Computed values

1. orthorhombic SnO2 [No. 20], on the lattice of TiO2: HSEsol calculated direct gap Eg,dir 3.607 eV; vs experiment: SnO2 (P42/mnm): band gap 3.5 eV (n-type electrode)
2. monoclinic Ti4Nb2C3N3 [No. 6], +0.8% biaxial strain in the (001) plane: SevenNet-l3i5 (machine-learned potential) cell volume per atom 10.5 Å^3/atom
3. orthorhombic SiO2 [No. 46], +1.6% biaxial strain in the (001) plane: WC calculated energy gap 5.74 eV; vs experiment: unstrained SiO2 (quartz, P3121): band gap 9.0 eV (approximate)
4. beta-Si3N4: PBEsol formation energy -1.26 eV atom⁻¹; vs experiment: formation enthalpy -828 kJ/mol (powder, 298.15 K, fluorine combustion calorimetry)
5. hexagonal ReSTe [No. 187]: rev-vdW-DF2 a-axis lattice constant 3.349 Å, length of lattice vector c 13.02 Å, crystal density 9.084 g/cc, mean nearest-neighbour distance 2.565 Å
6. MgBr2, sheet: PBEsol lowest optical phonon frequency at Γ (imaginary shown as negative) 91.42 cm-1
7. orthorhombic Fe2Co2PdNi3 [No. 25], +2% biaxial strain in the (001) plane: MACE-MPA-0 (machine-learned potential) cell volume per atom 12.1 Å^3/atom
8. tetragonal Sr2ZrSnO6 [No. 87]: SevenNet-0 (machine-learned potential) lowest optical phonon frequency at Γ (imaginary shown as negative) -84.33 cm-1